At the evGW0@r²SCAN level, Na2BrI in Imma, #74 shows a calculated VBM–CBM gap of 6.30 eV. According to PBEsol, TaNbAs2 in Imm2, #44 (+2.4% biaxial strain in the (001) plane, other dimensions held) has a total energy per atom referenced to zero strain of 26.08 meV atom⁻¹ and an average of the two in-plane principal stresses (tension taken as positive) of 9.874 GPa. At the SevenNet-0 (machine-learned potential) level, PdNiGe2 in P2_1/m, #11 (at 12 GPa) (remark: doubtful: it relaxed to a cell whose proportions differ from the given one's by over 8%) shows an average volume per atom of 14.0 A^3/atom. According to r2SCAN, NbNi2 in Immm, #71 (+2.4% shear strain between [001] and [100]) has a mean NN distance of 2.555 Å, a minimum distance from Ni to its nearest neighbors of 2.538 Å and a longest Ni–neighbour distance in the first coordination sphere of 2.755 Å. According to QSGW, Be2Sn2P3Sb in C2 has a calculated minimum direct energy gap of 1.166 eV. According to PBEsol, CuGaCl3Br in P1, #1 has a crystal density of 3.385 g/cm3, an a-axis lattice constant of 5.525 Å, a b of 5.611 Å, a length of lattice vector c of 6.343 Å and a mean distance d_avg of the 4 nearest atoms from the Cu site of 2.318 Å. At the PBEsol+DMFT level, Sr3Mn2FeO9 in P3m1, #156 shows a largest long-lived d-shell local moment in the paramagnetic state of 3.530 μB and a largest equal-time local magnetic moment of any d shell of 3.714 μB. At the DD-RSH-CAM level, Rb2SnPo2 in Ibam, #72 shows a calculated VBM–CBM gap of 1.44 eV. According to HSE06+BSE, P4SeO7 in P-1, #2 has a binding energy Eb of the lowest-energy direct exciton of 1.159 eV, an energy of the first bright exciton of 3.513 eV and a refractive index at 589 nm including excitonic effects of 2.010. At the PBEsol level, Cu2BiScSe4 in Fmm2, #42 shows an average volume per atom of 25.3 A^3/atom. At the Stillinger-Weber (force field) level, CdZn4S2Se3 in Imm2 (-3% biaxial strain in the (100) plane) shows a total energy per atom referenced to zero strain of 16.20 meV atom⁻¹ and an average of the two in-plane principal stresses (tension taken as positive) of -3.950 GPa. According to PET-OMat-S (machine-learned potential), VPdN2 in I-42d (remark: without LO-TO splitting) has a highest-frequency Γ mode without LO–TO splitting of 752 1/cm. According to rev-vdW-DF2, 1T-HfSe2 in P-3m1, #164 (+1.5% uniaxial strain along [0001]) has a me* of 0.41 m_0. At the r2SCAN level, RhGa2Al6 in P-62m, #189 shows an average volume per atom of 16.2 A^3/atom. At the PBEsol level, Ti4ZnRh in P4/nmm (-0.75% uniaxial strain along [110]) shows an average volume per atom of 15.2 A^3/atom. At the PET-MAD-S 1.6 (machine-learned potential) level, Hf6PtSn in P3, #143 shows an incompressibility of 111 GPa. Experiment gives unstrained C10H10O2S2 (C2/c) a volume of 10.54 Å³/atom (153 K, diffraction). According to PET-OMAD-S+D3(BJ) (machine-learned potential), C10H10O2S2 in C2/c, #15 (+1.5% biaxial strain in the (010) plane) has an average volume per atom of 9.9 A^3/atom. According to HSE06, Cu3GeTe2 in P6_3/mmc, #194 (on the lattice of Ni3GeTe2) has a calculated VBM–CBM gap of 0.00 eV. At the MACE-MPA-0 (machine-learned potential) level, Ba4BiO6 in R-3c, #167 (+1.2% biaxial strain in the (10-10) plane) shows an average volume per atom of 20.1 A^3/atom. According to PBEsol, Mg4Nb2O9 in P6_3/m, #176 (remark: doubtful) has a directional harmonic mean hole mass ⟨1/mh*⟩⁻¹ of 1.959 m_0. According to SCAN, ZrTa2C in Cmmm, #65 (remark: doubtful: it includes the strain energy of another functional's geometry) has an E_form of -0.48 eV atom⁻¹. At the r2SCAN level, Ca2TiBiO6 in R3, #146 (on the lattice of Ca2SnBiO6) shows a mean NN distance of 2.099 Å and a mean distance d_avg of the 6 nearest atoms from the Ti site of 2.022 Å. At the LDA level, Al2TeO6 in P-31m, #162 shows a calculated VBM–CBM gap of 1.95 eV. According to HSE06, H8Co3P2O12 in P2_1/c, #14 (remark: without LO-TO splitting) has a highest-frequency Γ mode without LO–TO splitting of 3468 1/cm. According to SCAN+rVV10, Sn2STe in R-3m has a ΔE (vs. Amm2 phase) of -18.45 meV atom⁻¹. At the optB88-vdW level, Pb5HgO6 in C2/m shows a calculated minimum direct energy gap of 0.862 eV. As measured, unstrained K2Ti4O9 (C2/m) has a band gap of 3.54 eV (optical absorption edge). According to DD-RSH-CAM, K2Ti4O9 in C2/m, #12 (-2.4% uniaxial strain along [010]) has a calculated minimum direct energy gap of 6.781 eV. According to r2SCAN, RbTlSc2S4 in P-6m2, #187 has a me* of 0.83 m_0. According to PBEsol, MgZn3O4 in Pm, #6 (-1.5% uniaxial strain along [001]) has an average volume per atom of 11.8 A^3/atom. At the AM05 level, Ti2Ag3 in I4/mmm, #139 shows a net spin moment of 0.25 μB per atom. According to r2SCAN, AgCuCoSn in Pmmm, #47 has an average volume per atom of 14.8 A^3/atom. At the rSCAN level, γ-ZrH (remark: doubtful) shows a mean carrier speed at the Fermi energy of 3.439 10⁵ m/s.